{"compound": "palladium tin selenide PdSnSe3", "space_group": "No. 12", "method": "r2SCAN+rVV10", "net magnetization [Bohr magnetons per atom]": 0.00}
{"compound": "Ce-Mg-Zn compound Ce2Mg2Zn15", "space_group": "No. 166", "method": "DFT-r2SCAN", "net magnetization [Bohr magnetons per atom]": 0.00}
{"compound": "Sc-Rh-Sn compound Sc6Rh2Sn", "space_group": "No. 71", "method": "DFT-r2SCAN", "net magnetization [Bohr magnetons per atom]": 0.00}
{"compound": "V5GaC2", "space_group": "Immm", "method": "r2SCANh", "net magnetization [Bohr magnetons per atom]": 0.00}
{"compound": "scandium telluride Sc4Te3", "space_group": "No. 65", "method": "DFT-r2SCAN", "net magnetization [Bohr magnetons per atom]": 0.00}
{"compound": "Fe-Ni compound Fe2Ni3", "space_group": "No. 139", "method": "r2SCAN+rVV10", "net magnetization [Bohr magnetons per atom]": 1.55, "experimental value": "Fe0.4Ni0.6 (alloy, Fm-3m): saturation moment per atom = 1.5 μB (magnetisation)"}
{"compound": "K4Pt2C4H", "space_group": "Cm", "method": "r2SCAN+rVV10", "remark": "the magnetic order is undecided", "net magnetization [Bohr magnetons per atom]": 0.06}
{"compound": "indium tin oxide In2SnO5", "space_group": "No. 62", "method": "DFT-r2SCAN", "net magnetization [Bohr magnetons per atom]": 0.00}
{"compound": "platinum antimonide Pt3Sb2", "space_group": "No. 72", "method": "DFT-r2SCAN", "net magnetization [Bohr magnetons per atom]": 0.00}
{"compound": "strontium lanthanum iron silicide SrLa2Fe6Si6", "space_group": "No. 139", "method": "DFT-r2SCAN", "net magnetization [Bohr magnetons per atom]": 0.00}
{"compound": "HoTaO4", "space_group": "P2/c", "method": "DFT-HSE06", "remark": "4f moments left out", "net magnetization [Bohr magnetons per atom]": 0.00}
{"compound": "strontium copper magnesium oxide Sr7Cu8MgO16", "space_group": "No. 8", "method": "r2SCAN+U", "net magnetization [Bohr magnetons per atom]": 0.00}
{"compound": "GeNaSbTe3", "space_group": "No. 156", "method": "r2SCAN+rVV10", "net magnetization [Bohr magnetons per atom]": 0.00}
{"compound": "Sr7MgAl16Si16O64", "space_group": "P1", "method": "DFT-r2SCAN", "net magnetization [Bohr magnetons per atom]": 0.00}
{"compound": "I3TeZn2", "space_group": "No. 14", "method": "r2SCAN+D4", "net magnetization [Bohr magnetons per atom]": 0.00}
{"compound": "BN3Zr4", "space_group": "No. 65", "method": "DFT-r2SCAN", "net magnetization [Bohr magnetons per atom]": 0.00}
{"compound": "FeGe15Te8Se8", "space_group": "P1", "method": "DFT-r2SCAN", "net magnetization [Bohr magnetons per atom]": 0.00}
{"compound": "Au4In3Sb", "space_group": "Pmm2", "method": "DFT-r2SCAN", "net magnetization [Bohr magnetons per atom]": 0.00}
{"compound": "Sr-Rh compound Sr2Rh", "space_group": "No. 164", "method": "DFT-r2SCAN", "net magnetization [Bohr magnetons per atom]": 0.00}
{"compound": "PrCoSb2", "space_group": "P4/nmm", "method": "DFT-r2SCAN", "remark": "4f moments left out", "net magnetization [Bohr magnetons per atom]": 0.00}
{"compound": "Ag2BaS4Si", "space_group": "No. 121", "method": "DFT-r2SCAN", "net magnetization [Bohr magnetons per atom]": 0.00}
{"compound": "ZnTaO3", "space_group": "P-1", "method": "DFT-r2SCAN", "net magnetization [Bohr magnetons per atom]": 0.00}
{"compound": "alpha-Ga2O3", "space_group": "R-3c", "method": "DFT-PBEsol", "net magnetization [Bohr magnetons per atom]": 0.00}
{"compound": "Nd3Dy", "space_group": "P63/mmc", "method": "r2SCAN+rVV10", "remark": "4f moments left out", "net magnetization [Bohr magnetons per atom]": 0.00}
{"compound": "rubidium lithium sulfide RbLiS", "space_group": "No. 129", "method": "r2SCAN+rVV10", "net magnetization [Bohr magnetons per atom]": 0.00}
{"compound": "ClINbS2", "space_group": "No. 2", "method": "r2SCAN+rVV10", "net magnetization [Bohr magnetons per atom]": 0.00}
{"compound": "LaScPd2Ge2", "space_group": "P-3m1", "method": "DFT-r2SCAN", "net magnetization [Bohr magnetons per atom]": 0.00}
{"compound": "La-Pd-Ga compound La2Pd4Ga3", "space_group": "No. 64", "method": "DFT-r2SCAN", "net magnetization [Bohr magnetons per atom]": 0.00}
{"compound": "yttrium silver nitride Y3AgN", "space_group": "No. 62", "method": "DFT-r2SCAN", "net magnetization [Bohr magnetons per atom]": 0.00}
{"compound": "ordered Sr0.875Ca0.125SnF6", "space_group": "No. 225", "method": "r2SCAN0", "net magnetization [Bohr magnetons per atom]": 0.00}
{"compound": "Zn8Ge8Te8SO47", "space_group": "P1", "method": "PBE0", "net magnetization [Bohr magnetons per atom]": 0.00}
{"compound": "HfRhCu2", "space_group": "I4/mmm", "method": "DFT-r2SCAN", "net magnetization [Bohr magnetons per atom]": 0.00}